NaBaRhH$_6$ in F-43m, No. 216 | at 0 K, r²SCAN | maximum clamped Pockels coefficient r^S: 2.96 pm/V | clamped (n³r/ε)_max with ε along the field: 2.08 pm/V | max. n³r^S: 19.8 pm/V
NaAgAl2Cl8 in I-4 | at 0 K, r²SCAN+rVV10 | maximum clamped Pockels coefficient r^S: 2.40 pm/V | maximum clamped electro-optic figure of merit n³r: 12.0 pm/V | maximum clamped n³r/ε (ε along the applied field): 1.66 pm/V
Li$_2$Ca$_3$Al$_7$ in R-3m, No. 166 | linear response in PBEsol | electron-phonon coupling constant λ: 0.34
HgPt2Te2 in R-3m | r²SCAN+rVV10 | magnetic moment per atom: 0.0 Bohr magnetons per atom
OsPS in P2$_1$/c, No. 14 | r2SCAN meta-GGA | enthalpy of formation: -0.6 eV atom⁻¹
KMoO3F in Pnma | GGA-PBEsol | theoretical E$_g$: 3.3 eV
Be$_2$Sb$_2$O$_5$ in C2/c, No. 15 | r2SCAN meta-GGA | density ρ: 5.34 g/cm³ | decomposition energy (negative if stable): 222 meV/atom | cohesive energy: 4.87 eV atom⁻¹
nickel germanide in P4/nmm, No. 129 | r2SCAN meta-GGA | magnetic moment per atom: 0.0 Bohr magnetons per atom
NaScS$_2$ in Fd-3m, No. 227 | r2SCAN meta-GGA | enthalpy of formation: -2.0 eV atom⁻¹
ThIrGe in Pnma, No. 62 | r2SCAN meta-GGA | volume per atom: 21 A^3/atom
TbBiNb$_2$O$_8$ in C2, No. 5 | HSE06 hybrid DFT (remark: 4f levels left out) | theoretical min. direct gap: 4.28 eV
beryllium metaphosphate in P4$_3$2$_1$2, No. 96 | r²SCAN+rVV10 (remark: without LO-TO splitting) | top zone-centre optical mode: 1404 cm^-1
CsCl-type rhodium aluminide, element: Rh | r²SCAN, with a core hole | average Rh 3d5/2 binding energy (core-hole method): 307.69 eV | span of 3d5/2 XPS binding energies over all rhodium sites: 0.00 eV
K2Pb(OH)6 in R-3 | r²SCAN+rVV10 | density ρ: 4.04 g/cm³ | decomposition energy (negative if stable): -28 meV/atom | cohesive energy: 3.71 eV atom⁻¹
Sr$_3$Ga$_2$TiO$_8$ in P2$_1$, No. 4 | r2SCAN meta-GGA | volume per atom: 13 A^3/atom
CsVTeO6 in C2 | r2SCAN meta-GGA | magnetic moment per atom: 0.0 Bohr magnetons per atom
BaSrPt$_2$ in Pmma, No. 51 | GGA-PBEsol | density ρ: 9.13 g/cm³ | DOS at the Fermi level: 0.32 per eV per atom
shandite-type Pd$_3$Pb$_2$S$_2$ | r2SCAN meta-GGA | volume per atom: 21 A^3/atom
LiAlSn2Sb4 in I-4 | r²SCAN+rVV10 | magnetic moment per atom: 0.0 Bohr magnetons per atom
galena (lead sulfide) in Fm-3m, No. 225 | r2SCAN meta-GGA | optical permittivity ε$_{opt}$: 14.35; vs measured: electronic permittivity = 17.2 (NaCl type, 300 K)
NaCaBO$_3$ in P2$_1$3, No. 198 | r2SCAN meta-GGA | volume per atom: 14 A^3/atom
Sr$_2$ReO$_3$N in Immm, No. 71 | r²SCAN, for the best-conducting or the mean polarisation | lowest plasmon energy ħω_p (highest-conductivity or averaged polarization): 2.18 eV
KIrS$_2$ in R-3m, No. 166, temperature: 300 | Boltzmann equation in r²SCAN | r2SCAN BTE lattice thermal conductivity at 300 K, averaged over x, y and z: 13.94 W/(m·K) | lowest directional κ$_L$ at 300 K (r2SCAN): 3.72 W/(m·K) | κ$_{ph}$ anisotropy (most conductive over least conductive direction) at T = 300 K in r2SCAN: 5.1 | mean relative phonon linewidth at 300 K (r2SCAN): 0.8 % | relative coherence contribution to the lattice thermal conductivity at 300 K (BTE, r2SCAN): 0.0 %
Ga$_2$Si$_4$O$_{11}$ in P-1, No. 2 | r2SCAN meta-GGA | volume per atom: 11 A^3/atom
Re$_2$BeSi in P4mm, No. 99 | r2SCAN meta-GGA | enthalpy of formation: -0.3 eV atom⁻¹
half-Heusler yttrium platinum antimonide | r2SCAN meta-GGA | density ρ: 9.44 g/cm³ | decomposition energy (negative if stable): -173 meV/atom | cohesive energy: 5.47 eV atom⁻¹
Cu$_2$TeS$_3$ in Cc, No. 9 | r²SCAN, of the electrons alone, at long wavelengths | refractive index anisotropy (Δn): 0.332 | optical refractive index: 3.468
SrZnSi in P6$_3$/mmc, No. 194 | r²SCAN+rVV10 | volume per atom: 24 A^3/atom
Li3OCl in Pm-3m | r²SCAN+rVV10 | magnetic moment per atom: 0.0 Bohr magnetons per atom
PbZn(BO$_3$)$_2$ in R-3, No. 148 | r2SCAN meta-GGA | electron effective mass: 0.63 m₀
Th$_2$Au in I4/mcm, No. 140 | r2SCAN meta-GGA | volume per atom: 28 A^3/atom; vs measured: volume = 27.79 Å³/atom (diffraction)
Ca3Sn2Se5 in R-3m | r²SCAN+rVV10 | density ρ: 4.72 g/cm³ | decomposition energy (negative if stable): 42 meV/atom | cohesive energy: 4.26 eV atom⁻¹